First-principles data

[Stillinger-Weber (force field)] CdZn2S3 (space group R3m): mean atomic volume = 21 Å³/atom
[OFR2] ZrFe4Pd (space group F-43m): mean atomic volume = 13 Å³/atom
[LDA] Be4Se3O (space group P-43m, cubic): mean atomic volume = 14 Å³/atom
[SCAN+rVV10] Mg2GeO4 (space group Cmc21): mean atomic volume = 9 Å³/atom [measured: Mg2GeO4 (Fd-3m): volume = 10.01 Å³/atom (diffraction)]